{"compound": "beta-PbO2", "space_group": "P42/mnm", "method": "PBEsol", "remark": "without LO-TO splitting", "highest zone-center phonon [cm-1]": 615, "measured": "highest zone-centre phonon = 653 cm⁻¹ (Raman)"}